Task: estimate the DFT (PBE) result for FeScSbO6 (space group P42nm).
Answer: net moment 0.00 μB per atom

Task: estimate the r2SCAN meta-GGA result for ZnTiN$_2$ (space group Pna2$_1$, No. 33).
Answer: net moment 0.00 μB per atom

Task: estimate the r2SCAN meta-GGA result for Mo$_2$CH (space group P$\bar{3}$m1, No. 164).
Answer: net moment 0.00 μB per atom

Task: estimate the r2SCAN meta-GGA result for Ba2MgHfTe5 (space group Cmc21).
Answer: net moment 0.00 μB per atom

Task: estimate the r2SCAN+rVV10 result for NaF·3H$_2$O (space group Imm2, No. 44).
Answer: net moment 0.00 μB per atom

Task: estimate the r2SCAN meta-GGA result for Mg$_3$AsP (space group P3m1, No. 156).
Answer: net moment 0.00 μB per atom

Q: What does r2SCAN meta-GGA give for V$_2$TcO$_6$ (space group C2/m, No. 12) (remark: the magnetic order is undecided)?
A: The net moment is 0.56 μB per atom.

Q: What does r2SCAN+D4 give for TaSbO$_3$ (space group C2/m, No. 12)?
A: The net moment is 0.00 μB per atom.

Task: estimate the DFT (PBE) result for ErPtIn (space group P$\bar{6}$2m, No. 189) (remark: 4f moments left out).
Answer: net moment 0.00 μB per atom

Task: estimate the HSE06+D3 result for Sn$_3$PS$_4$Cl$_3$ (space group R3, No. 146).
Answer: net moment 0.00 μB per atom

Task: estimate the r2SCAN+U result for KCrN2F4 (space group I-4m2).
Answer: net moment 0.00 μB per atom

Q: What does r2SCAN meta-GGA give for Sr$_3$Sb$_2$O$_8$ (space group R$\bar{3}$m, No. 166)?
A: The net moment is 0.00 μB per atom.

Task: estimate the r2SCAN meta-GGA result for low-temperature monoclinic BaBiO$_3$ (space group P2$_1$/c, No. 14).
Answer: net moment 0.00 μB per atom

Task: estimate the r2SCAN+U result for Ba$_2$Co$_2$O$_5$ (space group P4/mmm, No. 123).
Answer: net moment 0.00 μB per atom

Task: estimate the r2SCAN meta-GGA result for Ca2FeMoO6 (space group R3).
Answer: net moment 0.40 μB per atom
When Ca2FeMoO6 (B-site ordered monoclinic double perovskite, P21/c) is measured, the saturation moment per atom is 0.36 μB (ceramic, 5 K, SQUID magnetometry).

Task: estimate the DFT (PBE) result for ThVB$_4$ (space group Cmmm, No. 65).
Answer: net moment 0.00 μB per atom

Task: estimate the r2SCAN+U result for CsNiF$_4$ (space group P4/mmm, No. 123).
Answer: net moment 0.00 μB per atom

Task: estimate the DFT (PBE) result for LaBiS$_3$ (space group Pnma, No. 62).
Answer: net moment 0.00 μB per atom

Task: estimate the r2SCAN+rVV10 result for KSr$_2$I$_4$Br (space group I4/mcm, No. 140).
Answer: net moment 0.00 μB per atom

Q: What does r2SCAN meta-GGA give for RbK3ZnO3 (space group P1)?
A: The net moment is 0.00 μB per atom.

Q: What does r2SCAN+rVV10 give for KHf$_2$Se$_6$ (space group Immm, No. 71)?
A: The net moment is 0.00 μB per atom.

Task: estimate the r2SCAN+rVV10 result for BeH$_3$BO$_4$ (space group P1, No. 1).
Answer: net moment 0.00 μB per atom

Q: What does r2SCAN meta-GGA give for Th$_3$Pt$_3$Bi$_4$ (space group R3m, No. 160)?
A: The net moment is 0.00 μB per atom.

Q: What does DFT (PBE) give for Cs$_3$CrO$_4$F (space group I4/mcm, No. 140)?
A: The net moment is 0.00 μB per atom.

Task: estimate the r2SCAN meta-GGA result for Na$_2$CdPb (space group F$\bar{4}$3m, No. 216).
Answer: net moment 0.00 μB per atom

Q: What does DFT (PBE) give for HfZrSiO6 (space group C2/c)?
A: The net moment is 0.00 μB per atom.

Q: What does r2SCAN meta-GGA give for Ca$_6$CoP$_4$ (space group P6$_3$mc, No. 186)?
A: The net moment is 0.09 μB per atom.

Task: estimate the DFT (PBE) result for LiBeBN2 (space group P-421m).
Answer: net moment 0.00 μB per atom

Q: What does DFT (PBE) give for BaNi$_2$(AsO$_4$)$_2$ (space group R$\bar{3}$, No. 148)?
A: The net moment is 0.00 μB per atom.

Q: What does r2SCAN meta-GGA give for Cs2SeF6 (space group Fm-3m)?
A: The net moment is 0.00 μB per atom.

Task: estimate the r2SCAN+rVV10 result for LiMn2O4 (space group Imma).
Answer: net moment 0.00 μB per atom

Q: What does r2SCAN+U give for NaNiO$_2$ (space group Pmmn, No. 59)?
A: The net moment is 0.00 μB per atom.